With PET-MAD-S 1.6+D3(BJ) (machine-learned potential), we obtain for GeSSe (space group P3m1) a bulk modulus of 39 GPa.
With PET-OMat-S (machine-learned potential), we obtain for Ta4Co7Ni (space group C2/m) a formation energy per atom of -0.23 eV atom⁻¹.
With SevenNet-l3i5 (machine-learned potential), we obtain for Ge2ZrNbO6 (space group Pmm2) a formation energy per atom of -2.00 eV atom⁻¹.
With PBE, we obtain for ordered CaTi0.5Zr0.5O3 (space group P4/mmm) a calculated density of 4.048 g/cc, an avg. NN distance rNN of 2.141 Å, a lattice constant a of 5.659 Å, a lattice parameter c of 4.039 Å and a mean bond length between the Ca site and its 12 nearest neighbours of 2.839 Å.
With PBEsol, we obtain for Sr2TiNbO6 (space group P4/mmm) a lattice constant a of 3.963 Å, a lattice parameter c of 7.916 Å, a calculated density of 5.502 g/cc, an avg. NN distance rNN of 2.124 Å, a shortest Nb nearest-neighbour distance of 1.982 Å and a longest Nb bond length in the first coordination shell of 1.992 Å.
With PBE, we obtain for MoWO5 (space group I4mm) (at 15 GPa) a DOS near EF (about ±0.2 eV) of 0.436 states/eV per atom.
Calculations on K6CTe (space group P-6m2) (with the lattice vectors of K6CSe) with PBEsol (remark: doubtful) yield a DOS near EF (about ±0.2 eV) of 0.385 states/eV per atom.
With LDA, we obtain for WHfS4 (space group P-6m2) (on the lattice of WVS4) a DOS near EF (about ±0.2 eV) of 0.184 states/eV per atom.
Calculations on HfGeO4 (space group P-4m2) with PBEsol yield a cell volume per atom of 10.4 Å3/atom. When HfGeO4 (I41/a) is measured, the volume is 10.34 Å³/atom (diffraction).
With LDA, we obtain for AuBr (space group P42/ncm) (biaxial ε∥ = +1.6%, (001) plane) a computed band gap of 1.43 eV.
With PET-OMat-S+D3(BJ) (machine-learned potential), we obtain for ordered Ga0.5Al0.5As0.5Sb0.5 (space group R3m) (shear strain of +6.75% between the [0001] and [1-100] directions) a strain-induced change in total energy of 9.799 meV/atom and a σ_shear of 1.768 GPa.
Calculations on Ba3N (space group P63/mcm) with PBEsol yield a lattice constant a of 7.536 Å and a calculated density of 4.171 g/cc. As measured, it has a = 7.642, c = 7.05 Å (experimental cell).
With SevenNet-0 (machine-learned potential), we obtain for Nb4BCP2 (space group P-3m1) a Hill-averaged shear modulus GH of 70.94 GPa, an E_VRH of 190.5 GPa, a second-order elastic constant C11 of 270.2 GPa, a second-order elastic constant C12 of 157.1 GPa, a second-order elastic constant C13 of 162.7 GPa and a second-order elastic constant C33 of 316.5 GPa.
With PBEsol, we obtain for a two-dimensional structure of Zr2VWSe8 (isotropic in-plane strain of +2.4%) (remark: not the ground state) a work function of 5.19 eV.
With PBE+U, we obtain for CsW2CrO7 (space group P21) a formation energy per atom of -2.12 eV atom⁻¹.
With RPBE, we obtain for Ag5PS4Cl2 (space group Amm2) an effective mass of electrons of 0.25 m₀.
Calculations on spinel CdIn2O4 with RPBE yield a cell volume per atom of 14.8 Å3/atom. Experiment gives it a volume of 13.75 Å³/atom (diffraction).
Calculations on HfZr2S6 (space group P-3m1) with PET-MAD-S 1.6 (machine-learned potential) yield a cell volume per atom of 19.3 Å3/atom.
With PBE+U, we obtain for K2GdIn7 (space group Cmcm) a lattice constant a of 4.994 Å, a lattice constant b of 11.98 Å and a lattice parameter c of 20.05 Å.
With MACE-MPA-0 (machine-learned potential), we obtain for LaMn2Li3 (space group P6/mmm) (remark: not the ground state) a lowest optical phonon frequency at Γ (imaginary shown as negative) of 82.67 cm^-1.
With GW (G₀W₀@PBE), we obtain for PbTiO3 (space group Amm2) (biaxial ε∥ = -2%, (001) plane) a computed Eg (direct) of 4.495 eV.
With EAM (force field), we obtain for MoCu2Al (space group F-43m) a bulk modulus of 103 GPa.
Calculations on WTaFe2 (space group Fm-3m) with PBEsol yield a second-order elastic constant C12 of 232.8 GPa, a second-order elastic constant C44 of 75.64 GPa, a largest atomic spin magnetic moment of 1.404 μ_B, a ν_VRH of 0.393, a longitudinal sound velocity vl (polycrystalline) of 4.832 km/s and a polycrystalline transverse sound velocity of 2.029 km/s.
With PBE, we obtain for a two-dimensional structure of ordered GaSe0.5S0.5 a lowest optical phonon frequency at Γ (imaginary shown as negative) of 33.05 cm^-1.
Calculations on HfSiC2 (space group P3m1) with SevenNet-0 (machine-learned potential) yield a cell volume per atom of 13.0 Å3/atom.
With MACE-MPA-0 (machine-learned potential), we obtain for KLaZr2O6 (space group P4/mmm) (remark: without LO-TO splitting) a highest optical phonon frequency at Γ of 761 cm^-1.
Calculations on ZrSiC2 (space group P3m1) (P3m1 ordering, 25% unlike pairs) with PBEsol yield an energy difference ΔE with respect to the P63mc ordered configuration of -63.70 meV/atom.
With PET-MAD-S 1.6 (machine-learned potential), we obtain for ordered AlP0.5As0.5 (space group R3m) a formation energy per atom of -0.67 eV atom⁻¹.
With PBEsol, we obtain for Cd3ZnS4 (space group P-43m) (+3% shear strain between [001] and [110]) a lowest optical phonon frequency at Γ (imaginary shown as negative) of 53.14 cm^-1.
With LDA, we obtain for Hf2Zr2NbN5 (space group Cm) a computed band gap of 0.00 eV.
Calculations on Co3Cu (space group P-3m1) with PET-OMat-S (machine-learned potential) yield a second-order elastic constant C44 of 61.57 GPa, a ν_VRH of 0.298, a longitudinal sound velocity vl (polycrystalline) of 5.439 km/s, a polycrystalline transverse sound velocity of 2.920 km/s and a θD from elastic constants of 435.8 K.
Calculations on ordered Mg0.25Hg0.25Zn0.5 (space group Fm-3m) (with the lattice vectors of MgAuZn2) with PET-OMat-S (machine-learned potential) yield a lowest optical phonon frequency at Γ (imaginary shown as negative) of 121.8 cm^-1.